Simulation summary

Calculations on α-NiS (P63/mmc) (share: 5) with HSE06 with 5% exact exchange yield a band gap calculated using HSE06 with 5% Hartree–Fock exchange of 0.05 eV. In the lab, NiS (P63/mmc) shows a band gap of 0.15 eV (hexagonal NiAs-type, low-temperature phase, single crystal, optical reflectivity).